Crystal & Symmetry & Theory & Cell volume per atom [Å3/atom] & experiment \\
\hline
PuSb3 & C2/m & DFT-r2SCAN & 27 & - \\
Co4SnSb12 & Im-3 & r2SCAN+rVV10 & 22 & - \\
CHf$_{3}$S$_{3}$ & No. 214 & DFT-r2SCAN & 17 & - \\
Rh$_{3}$SnTe$_{5}$ & No. 10 & DFT-r2SCAN & 24 & - \\
Cd$_{2}$Hg$_{2}$MgTe$_{5}$ & No. 119 & HSE06+D3 & 33 & - \\
AgAs$_{2}$Na$_{2}$ & No. 12 & DFT-r2SCAN & 22 & - \\
BeF$_{5}$MnNa & No. 2 & r2SCAN+U & 12 & - \\
BaO$_{2}$Sr & No. 166 & r2SCAN+rVV10 & 19 & - \\
Ca$_{3}$MoO$_{6}$ & No. 146 & DFT-r2SCAN & 13 & - \\
InSeTl & No. 157 & r2SCAN+rVV10 & 29 & - \\
AgCuSnTe$_{4}$Zn & No. 82 & r2SCAN+rVV10 & 30 & - \\
V3C2 & Cmcm & DFT-r2SCAN & 10 & - \\
La$_{2}$Se$_{4}$Sr & No. 122 & r2SCAN+rVV10 & 27 & - \\
TaTe$_{4}$ & No. 124 & DFT-r2SCAN & 30 & TaTe4 (P4cc): volume 28.89 Å³/atom (diffraction) \\
GaGeO$_{3}$ & No. 162 & DFT-PBEsol & 13 & - \\
HgO$_{4}$Sm$_{2}$ & No. 12 & DFT-r2SCAN & 16 & - \\